We ran MACE-MPA-0 (machine-learned potential) on Ni6CdAlC2 (space group P4/mmm, No. 123) and found that its single-crystal elastic constant C44 is 47.13 GPa. We ran PBE on Sr3HfTi2O9 (space group P4/mmm, No. 123) (biaxially strained by +1% in the (001) plane) and found that its cell volume per atom is 13.2 Å^3/atom. When a free-standing 2D crystal of LiBr (under an in-plane biaxial strain of +0.8%) is calculated with PBEsol, the electron affinity χ is 2.02 eV. When Cr3NiBi4 (space group P-3m1) is calculated with LAK, the density of states within about 0.2 eV of the Fermi energy is 0.401 states/eV per atom, the spin polarisation of the electronic states near the Fermi level is 54.49 % and the largest local magnetic moment (spin contribution) is 3.708 μB. When YAlTaNbO8 (space group P2, No. 3) is calculated with PBE0@PBE, the calculated band gap is 6.01 eV. In experiments on FeB (Pnma), a = 5.501, b = 2.948, c = 4.06 Å (powder X-ray diffraction, on the paper's own axes) and the density is 6.7 g/cm³ (orthorhombic). When beta-FeB is calculated with PBE, the cell length a is 5.413 Å, the length of lattice vector b is 2.945 Å, the unit-cell edge length c is 3.995 Å, the theoretical density is 6.952 g/cm3, the average nearest-neighbor distance is 1.965 Å and the minimum first-shell distance around B is 1.792 Å. We ran PBE+D3 on Ga4PBi2Sb (space group I-42m) (at 2 GPa) and found that its cell volume per atom is 27.3 Å^3/atom. When HfNbGe4 (space group F222, No. 22) is calculated with PBE+rVV10L, the calculated band gap is 0.00 eV.